La$_{3}$BiTe$_{3}$ (space group R3c, no. 161) | r2SCAN+rVV10 | net moment 0.0 μB/atom
LaTe3 (space group Cmcm), (010) surface | r2SCAN+D4 | surface energy 0.1 J/m2
TlInSb$_{2}$ (space group I$\bar{4}$2d, no. 122) | r2SCAN+rVV10 | density 6.55 g/cm³ | energy above competing phases 79 meV/atom | cohesive energy 2.68 eV/atom | states at Fermi level 0.01 per eV per atom
Zr$_{2}$Ga (space group P6$_{3}$/mmc, no. 194) | r2SCAN | density 6.99 g/cm³ | energy above competing phases 40 meV/atom | cohesive energy 5.22 eV/atom | states at Fermi level 0.93 per eV per atom
CaP$_{2}$O$_{6}$N$_{2}$H$_{6}$ (space group P2$_{1}$/c, no. 14) | r2SCAN+rVV10 | shear modulus 29 GPa | Young's modulus 70 GPa
KAgIn$_{2}$S$_{4}$ (space group I$\bar{4}$, no. 82) | r2SCAN+rVV10 | volume 25 Å³/atom
orthorhombic palladium monosilicide | r2SCAN+rVV10 | calculated band gap 0.0 eV; vs experimental value: band gap 0 eV (B31, a metal, no gap)
V$_{5}$Ni$_{2}$Rh (space group P$\bar{4}$m2, no. 115) | r2SCAN | density 7.86 g/cm³ | energy above competing phases 28 meV/atom | cohesive energy 5.02 eV/atom | states at Fermi level 0.87 per eV per atom
Cu$_{16}$Zn$_{7}$InSn$_{8}$PTe$_{7}$Se$_{24}$ (space group Cm, no. 8) | HSEsol | calculated band gap 0.5 eV
NaNiGa$_{2}$Ge (space group I4mm, no. 107) | r2SCAN | energy of formation -0.2 eV/atom
SbP$_{8}$ (space group C2/m, no. 12) | r2SCAN+rVV10 | share of the equilibrium shape on its main form of face 26 % | flatness of the equilibrium shape 2.06 | elongation of the equilibrium shape 1.76 | formation energy of a 5 nm particle 0.114 eV per atom
YAM (YAM) | HSEsol | net moment 0.0 μB/atom
germanium dioxide (GeO$_{2}$) (space group Pbca, no. 61) | r2SCAN+rVV10 | net moment 0.0 μB/atom
Na$_{3}$La(O$_{2}$)$_{3}$ (space group P1, no. 1) | r2SCAN | density 4.00 g/cm³ | energy above competing phases 48 meV/atom | cohesive energy 4.05 eV/atom
GdBiO$_{3}$ (space group P2$_{1}$/m, no. 11) | HSE06 | calculated least direct gap 3.34 eV; vs experimental value: GdBiO3 (fluorite-type cubic, Fm-3m): band gap 2.25 eV (powder, UV-Vis diffuse reflectance)
Y6NiCuGe4 (space group P2/c) | r2SCAN | net moment 0.2 μB/atom